Simulation summary

[r2SCAN] LiIrBi2O6 (space group No. 146), (11-20) biaxial strain, ε = -1.2%: c-axis lattice parameter = 13.78 angstrom, mass per unit volume = 9.519 g/cm3, average distance from each atom to its closest neighbor = 2.049 angstrom, minimum first-shell coordination distance d_min of O = 1.971 angstrom, d_max from O to its first coordination shell = 2.039 angstrom, out-of-plane strain normal to (11-20) = 0.919 %
[HSE06] AuIrO2 (space group No. 194) (remark: doubtful: two programs disagree under PBEsol): c-axis lattice parameter = 11.99 angstrom
[HSE06] CsPbInCl6 (space group No. 149), uniaxially strained by -0.8% along [11-20] (remark: doubtful: two programs disagree under PBEsol): c-axis lattice parameter = 7.555 angstrom
[PBEsol] CaInCrF6 (space group No. 149) (remark: doubtful): c-axis lattice parameter = 5.639 angstrom
[r2SCAN+rVV10] GeZr2S3Se3 (space group P3m1), +0.75% biaxial strain in the (10-10) plane: c-axis lattice parameter = 18.11 angstrom, mass per unit volume = 4.631 g/cm3, average distance from each atom to its closest neighbor = 2.563 angstrom, minimum first-shell coordination distance d_min of Se = 2.563 angstrom, d_max from Se to its first coordination shell = 2.684 angstrom, out-of-plane strain normal to (10-10) = -0.262 %
[r2SCAN] La3CuSnSe7 (space group No. 173), uniaxially strained by -4.5% along [11-20]: c-axis lattice parameter = 6.709 angstrom, mass per unit volume = 5.987 g/cm3, average distance from each atom to its closest neighbor = 2.574 angstrom, minimum first-shell coordination distance d_min of Sn = 2.528 angstrom, d_max from Sn to its first coordination shell = 2.548 angstrom, mean strain normal to the load axis = 2.205 %; vs expt.: unstrained La3CuSnSe7 (hexagonal, P63): a = 10.721, c = 6.277 Å, density = 6.1208 g/cm³ (calculated from X-ray cell)
[PBEsol] BiTlF6 (space group No. 148), (10-10) biaxial strain, ε = +1.2%: c-axis lattice parameter = 15.56 angstrom, mass per unit volume = 5.540 g/cm3, average distance from each atom to its closest neighbor = 2.186 angstrom, minimum first-shell coordination distance d_min of Tl = 2.175 angstrom, d_max from Tl to its first coordination shell = 2.178 angstrom, out-of-plane strain normal to (10-10) = -0.375 %
[r2SCAN] Sb4AlNAs4 (space group I-4), -0.5% uniaxial strain along [110]: c-axis lattice parameter = 7.285 angstrom, mass per unit volume = 5.524 g/cm3, average distance from each atom to its closest neighbor = 2.348 angstrom, minimum first-shell coordination distance d_min of As = 2.450 angstrom, d_max from As to its first coordination shell = 2.686 angstrom, mean strain normal to the load axis = 0.138 %
[r2SCAN] Ba2AuO2Cl (space group No. 166), (11-20) biaxial strain, ε = +1%: c-axis lattice parameter = 29.28 angstrom, mass per unit volume = 5.680 g/cm3, average distance from each atom to its closest neighbor = 2.416 angstrom, minimum first-shell coordination distance d_min of Cl = 3.349 angstrom, d_max from Cl to its first coordination shell = 3.830 angstrom, out-of-plane strain normal to (11-20) = -0.994 %
[r2SCAN] LuNi2Si2 (space group I4/mmm), +1% uniaxial strain along [100]: c-axis lattice parameter = 9.411 angstrom, mass per unit volume = 8.079 g/cm3, average distance from each atom to its closest neighbor = 2.415 angstrom, minimum first-shell coordination distance d_min of Lu = 3.003 angstrom, d_max from Lu to its first coordination shell = 3.069 angstrom, mean strain normal to the load axis = -0.248 %
[PBEsol] RbCeS2 (space group No. 166), uniaxially strained by +2.4% along [1-100]: c-axis lattice parameter = 22.53 angstrom, mass per unit volume = 4.171 g/cm3, average distance from each atom to its closest neighbor = 2.959 angstrom, minimum first-shell coordination distance d_min of Rb = 3.329 angstrom, d_max from Rb to its first coordination shell = 3.345 angstrom, mean strain normal to the load axis = -0.534 %; vs expt.: unstrained RbCeS2 (R-3m): a = 4.246, c = 22.8 Å (Guinier powder diffraction)
[r2SCAN] Cs2AgRhCl6 (space group No. 164), (10-10) biaxial strain, ε = -2%: c-axis lattice parameter = 6.415 angstrom, mass per unit volume = 4.006 g/cm3, average distance from each atom to its closest neighbor = 2.643 angstrom, minimum first-shell coordination distance d_min of Cs = 3.548 angstrom, d_max from Cs to its first coordination shell = 3.647 angstrom, out-of-plane strain normal to (10-10) = 0.798 %
[r2SCAN] Sc3S4 (space group No. 139), (100) biaxial strain, ε = +1.6%: c-axis lattice parameter = 10.43 angstrom, mass per unit volume = 3.084 g/cm3, average distance from each atom to its closest neighbor = 2.579 angstrom, minimum first-shell coordination distance d_min of S = 2.572 angstrom, d_max from S to its first coordination shell = 2.634 angstrom, out-of-plane strain normal to (100) = -0.478 %
[r2SCAN] CuBi2MnO6 (space group No. 12) (remark: not the ground state; doubtful: two programs disagree under PBEsol): c-axis lattice parameter = 5.086 angstrom
[r2SCAN+D3(BJ)] S (space group No. 136) (remark: doubtful): c-axis lattice parameter = 2.997 angstrom
[r2SCAN] Ga5PAsSb3 (space group No. 160), (10-10) biaxial strain, ε = +1.6%: c-axis lattice parameter = 52.02 angstrom, mass per unit volume = 5.148 g/cm3, average distance from each atom to its closest neighbor = 2.519 angstrom, minimum first-shell coordination distance d_min of P = 2.383 angstrom, d_max from P to its first coordination shell = 2.532 angstrom, out-of-plane strain normal to (10-10) = -0.992 %
[r2SCAN] MgGeN2 (space group No. 160), (10-10) biaxial strain, ε = +1%: c-axis lattice parameter = 16.31 angstrom, mass per unit volume = 4.290 g/cm3, average distance from each atom to its closest neighbor = 1.876 angstrom, minimum first-shell coordination distance d_min of Ge = 1.761 angstrom, d_max from Ge to its first coordination shell = 1.761 angstrom, out-of-plane strain normal to (10-10) = -0.631 %; vs expt.: unstrained MgGeN2 (Pna21): density = 4.41 g/cm³ (X-ray density, X-ray powder diffraction)
[r2SCAN+D3(BJ)] TeO3 (space group No. 58) (remark: doubtful): c-axis lattice parameter = 8.608 angstrom
[r2SCAN] Y6MoO12 (space group No. 148), uniaxially strained by -1.5% along [11-20]: c-axis lattice parameter = 9.357 angstrom, mass per unit volume = 5.357 g/cm3, average distance from each atom to its closest neighbor = 2.088 angstrom, minimum first-shell coordination distance d_min of O = 1.922 angstrom, d_max from O to its first coordination shell = 2.293 angstrom, mean strain normal to the load axis = 0.486 %
[r2SCAN] NaZnAsO4 (space group No. 82), uniaxially strained by -2% along [100]: c-axis lattice parameter = 7.865 angstrom, mass per unit volume = 3.787 g/cm3, average distance from each atom to its closest neighbor = 1.820 angstrom, mean strain normal to the load axis = 1.081 %
[r2SCAN] wurtzite CdO (space group P63mc), +3% biaxial strain in the (10-10) plane: c-axis lattice parameter = 5.795 angstrom, mass per unit volume = 6.476 g/cm3, average distance from each atom to its closest neighbor = 2.200 angstrom, minimum first-shell coordination distance d_min of O = 2.200 angstrom, d_max from O to its first coordination shell = 2.221 angstrom, out-of-plane strain normal to (10-10) = -4.486 %; vs expt.: unstrained CdO (Fm-3m): density = 8.1 g/cm³ (298 K)
[r2SCAN] TiAu4 (space group I4/m), +1.6% biaxial strain in the (110) plane: c-axis lattice parameter = 4.035 angstrom, mass per unit volume = 16.17 g/cm3, average distance from each atom to its closest neighbor = 2.820 angstrom, minimum first-shell coordination distance d_min of Au = 2.811 angstrom, d_max from Au to its first coordination shell = 3.097 angstrom, out-of-plane strain normal to (110) = -1.910 %; vs expt.: unstrained TiAu4 (I4/m): a = 6.46, c = 3.976 Å (X-ray diffraction)
[HSE06] InAl3SbAs3 (space group No. 156), (10-10) biaxial strain, ε = -1.5%: c-axis lattice parameter = 13.51 angstrom, mass per unit volume = 4.453 g/cm3, average distance from each atom to its closest neighbor = 2.480 angstrom, minimum first-shell coordination distance d_min of Al = 2.437 angstrom, d_max from Al to its first coordination shell = 2.596 angstrom, out-of-plane strain normal to (10-10) = 1.010 %
[r2SCAN] BaV2PdO8 (space group No. 147), (11-20) biaxial strain, ε = +2%: c-axis lattice parameter = 7.563 angstrom, mass per unit volume = 4.492 g/cm3, average distance from each atom to its closest neighbor = 1.831 angstrom, minimum first-shell coordination distance d_min of V = 1.659 angstrom, d_max from V to its first coordination shell = 1.737 angstrom, out-of-plane strain normal to (11-20) = -1.101 %
[r2SCAN] BaCuZn3 (space group I4mm) (remark: doubtful: two programs disagree under PBEsol): c-axis lattice parameter = 10.95 angstrom
[HSE06] ThCdNAs (space group No. 166), uniaxially strained by +0.75% along [11-20]: c-axis lattice parameter = 32.88 angstrom, mass per unit volume = 8.614 g/cm3, average distance from each atom to its closest neighbor = 2.444 angstrom, minimum first-shell coordination distance d_min of Th = 2.274 angstrom, d_max from Th to its first coordination shell = 2.484 angstrom, mean strain normal to the load axis = -0.217 %
[HSE06] NaMnCl3 (space group No. 148), (11-20) biaxial strain, ε = +1.5%: c-axis lattice parameter = 19.03 angstrom, mass per unit volume = 2.531 g/cm3, average distance from each atom to its closest neighbor = 2.581 angstrom, minimum first-shell coordination distance d_min of Cl = 2.523 angstrom, d_max from Cl to its first coordination shell = 2.969 angstrom, out-of-plane strain normal to (11-20) = -1.284 %; vs expt.: unstrained NaMnCl3 (R-3): a = 6.591, c = 18.627 Å (diffraction); unstrained NaMnCl3 (ilmenite type, R-3): density = 2.62 g/cm³ (293 K, immersion in toluene)
[r2SCAN] Y3Au2In (space group No. 123), (100) biaxial strain, ε = -1%: c-axis lattice parameter = 11.05 angstrom, mass per unit volume = 8.919 g/cm3, average distance from each atom to its closest neighbor = 3.107 angstrom, minimum first-shell coordination distance d_min of Au = 3.063 angstrom, d_max from Au to its first coordination shell = 3.141 angstrom, out-of-plane strain normal to (100) = 1.132 %
[r2SCAN] Pb2HfZrO6 (space group R3) (remark: doubtful: two programs disagree under PBEsol): c-axis lattice parameter = 19.81 angstrom
[PBEsol] NaBiSe2 (space group No. 166) (remark: doubtful): c-axis lattice parameter = 21.06 angstrom
[r2SCAN] LaNiBN (space group P4/nmm) (remark: doubtful: two programs disagree under PBEsol): c-axis lattice parameter = 7.414 angstrom; vs expt.: c = 7.64 Å
[r2SCAN] FeNi3Al4 (space group No. 123), (100) biaxial strain, ε = -2.4%: c-axis lattice parameter = 11.11 angstrom, mass per unit volume = 6.148 g/cm3, average distance from each atom to its closest neighbor = 2.449 angstrom, minimum first-shell coordination distance d_min of Fe = 2.433 angstrom, d_max from Fe to its first coordination shell = 2.433 angstrom, out-of-plane strain normal to (100) = 3.261 %